TaSTe, sheet, +4% biaxial strain in its plane | PBEsol | density of states within about 0.2 eV of the Fermi level 0.803 states/eV per atom | energy relative to the unstrained cell 32.99 meV/atom | mean in-plane stress, positive in tension 3.465 N/m
Ni9Sn2Sb (space group I4/mmm, tetragonal) | r2SCAN | volume 12.6 Å³/atom
Li2TaSbO6 (space group R3) | PBE | density 5.840 g/cm³ | mean distance to the nearest neighbour 2.003 Å | lattice constant a 5.283 Å | lattice constant c 14.56 Å | mean distance from the Sb site to its 6 nearest neighbours 2.022 Å
GaAlN2 (space group P3m1), on the lattice of InAlN2 | PBE | lowest optical phonon at the zone centre (negative if imaginary) 178.4 cm⁻¹ | mean electronic relative permittivity 6.113 | long-wavelength refractive index (mean over directions) 2.472; vs experiment: Al0.5Ga0.5N (alloy, P63mc): electronic permittivity = 4.4 (film, in the basal plane, infrared ellipsometry)
SnPtS4 (space group P2/m, monoclinic) | PBE+D3(BJ) | mean electron effective mass 0.48 m_e
Cd3ZnSSe3 (space group Cm, monoclinic), biaxially strained by +3% in the (001) plane | Stillinger-Weber (force field) | volume 26.5 Å³/atom
GeO2 (space group Cc), +0.75% biaxial strain in the (001) plane | PBE | energy relative to the unstrained cell 0.145 meV/atom | mean in-plane stress, positive in tension 0.468 GPa
Li2MnMo3O8 (space group P63mc, hexagonal) | PBE | formation energy -1.99 eV/atom
CoNiSi2 (space group P4/mmm, tetragonal), at the lattice parameters of CoPdSi2 | r2SCAN | calculated band gap 0.00 eV
Cd4Al6O12S (space group I-43m, cubic) | PBE | shear modulus (Hill average) 33.78 GPa | Young's modulus (Hill average) 90.86 GPa | elastic constant C11 133.9 GPa | elastic constant C12 79.32 GPa | elastic constant C44 38.96 GPa
In2GaAsSb2 (space group P3m1, trigonal), at 4.5 GPa | PET-OMat-S+D3(BJ) (machine-learned potential) | volume 28.5 Å³/atom
spinel LiV2O4, initial structure: Fd-3m | r2SCAN (remark: doubtful: it includes the strain energy of another functional's geometry) | formation energy -2.63 eV/atom